At the PBE+D3(BJ) level, NdOI in P4/nmm (under 8 GPa) shows a magnetic moment per atom of 1.00 μ_B/atom. According to r2SCAN, CoCu in P-6m2 has a magnetic moment per atom of 0.86 μ_B/atom. According to r²SCAN+rVV10, CoPbH3 in Cmcm (remark: doubtful) has a magnetic moment per atom of 0.16 μ_B/atom. At the r2SCAN level, Li<sub>2</sub>MoCo<sub>3</sub>O<sub>8</sub> in Cc shows a magnetic moment per atom of 0.07 μ_B/atom. Experiment gives unstrained FeCl2 (R-3m) a saturation moment per atom of 1.467 μB (single crystal, in a saturating field, 4.2 K, saturation magnetisation above the metamagnetic transition). According to PBEsol, ferrous chloride in R-3m (under biaxial strain of -0.75% in the (0001) plane) has a magnetic moment per atom of 1.33 μ_B/atom. At the optB88-vdW level, PbRuO<sub>3</sub> in Pm-3m shows a magnetic moment per atom of 0.25 μ_B/atom. According to WC, TmNiAs in F-43m (remark: doubtful: the run may have ended in a false, metastable or unconverged electronic or spin state) has a magnetic moment per atom of 0.60 μ_B/atom. At the LDA level, CdMnTe2 in P4/mmm (remark: not the ground state) shows a magnetic moment per atom of 1.18 μ_B/atom. At the PBE+U level, Na<sub>11</sub>Li<sub>3</sub>Ni<sub>2</sub>O<sub>9</sub> in P1 shows a magnetic moment per atom of 0.16 μ_B/atom. When CoFe (Pm-3m) is measured, the saturation moment per atom is 2.42 μB (ordered alloy). At the TPSS level, CoFe in P2<sub>1</sub>/m shows a magnetic moment per atom of 2.20 μ_B/atom. In experiments on MnSi (P213), the saturation moment per atom is 0.2 μB (B20, spontaneous moment per Mn; helimagnetic in zero field). According to PBE, B20 manganese monosilicide in P2<sub>1</sub>3 has a magnetic moment per atom of 0.49 μ_B/atom. At the LDA level, RuCo<sub>5</sub> in P2/m (+1% uniaxial deformation along [010]) shows a magnetic moment per atom of 1.25 μ_B/atom.